Simulation summary

formula & space group & system & experiment & theory & cell volume per atom [A^3/atom] \\
\hline
Al2W3O12 & Pbcn & - & - & HSE06 & 15.6 \\
ZnNiCo3O8 & R-3m & - & - & r²SCAN+U & 10.3 \\
Ag3FeSc3RhO9 & Pmm2 & - & - & r²SCAN+U & 12.9 \\
LiMnO2 & Cm & - & LiMnO2 (Pmmn): volume = 9.23 Å³/atom (diffraction) & r²SCAN+U+rVV10 & 9.9 \\
PtThBr & P4/nmm & - & - & r²SCAN+rVV10 & 25.6 \\
BaThAt6 & R3 & - & - & r2SCAN & 56.6 \\
SrGa3Si3 & Pm-3n & - & - & r2SCAN & 23.1 \\
α-V2O5 & Pmmn & - & volume = 12.91 Å³/atom (diffraction) & r²SCAN+rVV10 & 12.3 \\
UIrSi & Pnma & - & - & r2SCAN & 18.3 \\
NaYZnF6 & R3 & - & - & PBE & 15.5 \\
RuPt3 & Pm-3m & - & - & PBE & 15.2 \\
MgBe2H6 & F222 & - & - & HSE06 & 12.2 \\
Os3Sn3Si4 & Im-3m & - & - & PBE & 18.0 \\
K2PdClF3 & P1 & - & - & r2SCAN & 21.0 \\
AuAlS2 & R-3m & - & - & r2SCAN & 19.4 \\
Mn2Ni4AlSi & P4/mmm & - & - & r2SCAN & 11.7 \\
Ca3Ga2Ge2 & Immm & - & - & r2SCAN & 24.0 \\
MnCo2CuC & P4/mmm & - & - & r2SCAN & 11.0 \\
RuMo2Se4 & P-1 & - & - & PBEsol & 20.7 \\
NaNb2O4 & P-6m2 & - & - & r2SCAN & 12.9 \\
CaFeO3 & Pnma & - & - & r2SCAN & 10.6 \\
AuTaCl7 & P1 & no spin & - & r²SCAN+D4 & 27.9 \\
PaFe4P12 & Im-3 & - & - & r2SCAN & 13.7 \\
Be4AlS5 & I-4 & - & - & r2SCAN & 15.2 \\